angelellite (Fe4As2O11) by optB88-vdW (remark: not the ground state) -> largest spin moment on one atom 3.947 μB; vs observed: ordered moment 4.37 μB (for Fe, neutron powder diffraction)